DFT results

Q: What does mTASK give for CdB2O4 in No. 87 (at the lattice parameters of MgB2O4)?
A: The theoretical VBM–CBM gap is 4.91 eV.

Task: estimate the DD-RSH-CAM result for anatase (TiO2) (under +1.5% shear between [001] and [110]).
Answer: theoretical VBM–CBM gap 4.60 eV
In experiments on unstrained TiO2 (anatase, I41/amd), the band gap is 3.2 eV.